DFT results

AgGeP2 (space group I-42d) by GGA-PBEsol → electronic DOS in a window of about ±0.2 eV centered on the Fermi energy 0.519 states/eV per atom, C11 88.29 GPa, C12 89.24 GPa, C13 70.26 GPa, C33 96.73 GPa, C44 15.45 GPa
Zr2TiC3 (space group I4/mmm) by r²SCAN (remark: doubtful) → free-carrier plasma energy in the c direction 2.974 eV
B1 ScS by r2SCAN-L → electronic DOS in a window of about ±0.4 eV centered on the Fermi energy 0.562 states/eV per atom
ZrAl3-type Pd3In (space group I4/mmm) by r2SCAN+SOC → theoretical bandgap energy 0.0 eV
In6Cd4O12Te (space group I-43m) by SevenNet-0 (machine-learned potential) → G_Hill 15.01 GPa, Hill Young's modulus E_H 42.01 GPa, C11 85.28 GPa, C12 61.95 GPa, C44 17.76 GPa, highest Gamma-point phonon wavenumber of the calculated cell 581.9 cm⁻¹
CuNb5 (space group Cmmm), on the lattice of V5Cu by HSE → electronic DOS in a window of about ±0.2 eV centered on the Fermi energy 0.589 states/eV per atom
B19 PdTi, +1.2% biaxial strain in the (100) plane by GGA-PBEsol → V/N 15 Å³ per atom; vs experimental value: unstrained PdTi (Pm-3m): volume = 16.08 Å³/atom (diffraction)
Mg2Si2GeO8 (space group C2) by GGA-PBEsol → theoretical direct band gap 4.516 eV